Simulation summary

[rMS-RPBEl] ScPt2Pb in Fm-3m: enthalpy of formation = -0.65 eV/atom
[HISS] MgAu2SnTe4 in I-4, on the lattice of MgAg2SnTe4: computed lowest direct bandgap = 0.406 eV
[optPBE-vdW] InGa3P3Sb in P3m1: computed band gap = 0.00 eV
[r2SCAN meta-GGA] Pb2Ge3S2Se3 in R3m, at 0.5 GPa: min. optical phonon freq. at Γ (imag. as negative) = -26.48 1/cm
[DFT (PBEsol)] lithium tetrafluoroaluminate in Cmmm (remark: doubtful: two programs disagree under PBEsol): average lattice thermal conductivity at 300 K = 7.104 W/mK, average κL at 300 K (isotopically pure) = 7.122 W/mK
[DFT (PBEsol)] orthorhombic perovskite bismuth indate in Pna21, +1.5% biaxial strain parallel to (010), zero out-of-plane strain: min. optical phonon freq. at Γ (imag. as negative) = 60.34 1/cm
[WC] NbW3VC5 in P3m1: density of states within about 0.2 eV of the Fermi energy = 0.502 states/eV per atom
[PET-MAD-S 1.6 (machine-learned potential)] RhCu4 in I4/mmm (remark: without LO-TO splitting): highest Γ-point phonon frequency = 239 1/cm
[DFT (PBEsol)] Mg3Sc3Zn2Al in P-62m: bulk elastic modulus = 64 GPa
[HSE03] B2 rhodium aluminide, -3% biaxial strain parallel to (110), zero out-of-plane strain: computed band gap = 0.00 eV
[r2SCAN meta-GGA] FeCo2In2Ga2 in Fmmm (remark: doubtful): spin polarisation in the vicinity of the Fermi level = -45.92 %, highest zone-center phonon frequency of the computed cell = 313.1 1/cm
[DFT-LDA] AlB2-type titanium diboride, under biaxial strain of +2.4% in the (10-10) plane: density of states within about 0.2 eV of the Fermi energy = 0.143 states/eV per atom
[DFT (PBEsol)] Sc2Co5NiB4 in Cmmm (remark: doubtful: the cell and its end members may not have kept one structure): alloy formation enthalpy from the P6/mmm parent compounds ScCo3B2 and ScNi3B2 = -9.162 meV per atom
[DFT (PBEsol)] InGa2P2As in Imm2: enthalpy of formation = -0.30 eV/atom
[HISS] NbTiSi4 in C2/m: bulk elastic modulus = 180 GPa
[HSE06 hybrid DFT] SnSi2Ge2 in Cm, at 1.5 gigapascals: cell volume per atom = 23.3 Å³/atom
[r2SCAN meta-GGA] B2 CoFe, -3% biaxial strain parallel to (111), zero out-of-plane strain: min. optical phonon freq. at Γ (imag. as negative) = 290.9 1/cm
[r2SCAN+SOC] V4InGa in C2/m: cell volume per atom = 14.8 Å³/atom
[r2SCAN+D3(BJ)] Sn3TeSe5 in P3m1: min. optical phonon freq. at Γ (imag. as negative) = 17.29 1/cm
[evGW0@r2SCAN] cubic strontium chloride, +2.4% biaxial strain parallel to (111), zero out-of-plane strain: computed band gap = 7.88 eV [experimental value: unstrained SrCl2 (Fm-3m): band gap = 7.5 eV (Cl K and L2)]
[DFT (PBEsol)] KAgZnS2 in P2/c, in the unit cell of KAgCdS2: mean electronic dielectric constant ε∞ = 4.795, zero-frequency electronic refractive index (directional average) = 2.190
[SevenNet-0 (machine-learned potential)] Mg2CdPt3Zn2 in Immm: min. optical phonon freq. at Γ (imag. as negative) = 55.76 1/cm
[r2SCAN meta-GGA] C15 TiCo2 in Fd-3m: lattice parameter a = 6.578 Å, crystal density = 7.735 g/cm³, mean distance to the closest neighbouring atom = 2.460 Å [experimental value: a = 6.692 Å (MgCu2 type (C15))]
[TM] C11b Cr2Al in I4/mmm, under biaxial strain of +0.8% in the (110) plane: density of states within about 0.2 eV of the Fermi energy = 0.833 states/eV per atom, avg. Fermi velocity vF = 2.802 10⁵ m/s, ΔE vs. the undeformed cell = 1.934 meV per atom, average in-plane normal stress (+ tensile, − compressive) = 3.117 GPa